Computed values

Compound  Symmetry  Case  Theory  E$_{f}$ [eV per atom]  lab value
tetragonal MgCrAs  P4/nmm  -  r2SCAN  -0.3  -
triclinic Na$_{3}$Lu$_{3}$Te$_{2}$O$_{12}$  P1  -  HSE06  -2.3  -
hexagonal Re$_{3}$IrN  P6$_{3}$mc  -  r2SCAN  -0.1  -
tetragonal Ho$_{3}$Tl$_{2}$  P4/mbm  -  PBE  -0.3  -
cubic Ir$_{3}$Sn$_{3}$Si$_{4}$  Im$\bar{3}$m  -  PBE  -0.3  -
B2 TiCo  -  -  PBE  -0.4  formation enthalpy = -82.6 kJ/mol (298 K, direct synthesis calorimetry)
monoclinic IrBC$_{3}$N$_{3}$  C2/m  NM calculation  r2SCAN  0.1  -
monoclinic AlHSe  P2$_{1}$/c  -  r2SCAN+rVV10  -0.6  -
orthorhombic CaSc$_{3}$O$_{5}$  Cmcm  -  PBE  -3.3  -
tetragonal LaFe$_{3}$Si  P4/nmm  -  PBE  -0.3  -
rhombohedral Rb$_{2}$NaAu$_{3}$Bi$_{2}$  R3m  -  r2SCAN+rVV10  -0.4  -
triclinic Ag$_{2}$BCl$_{5}$  P$\bar{1}$  -  r2SCAN  -0.8  -
hexagonal V$_{4}$Mo$_{2}$Ge$_{3}$C$_{3}$  P$\bar{6}$m2  -  r2SCAN  -0.3  -
Rb2Mn4O3F9  R3  -  r2SCAN+U  -2.6  -
tetragonal K$_{2}$Cd(N$_{3}$)$_{4}$  I$\bar{4}$  -  r2SCAN  0.1  -
orthorhombic Rb$_{2}$FeTiO$_{4}$  Fddd  -  r2SCAN+U  -2.1  -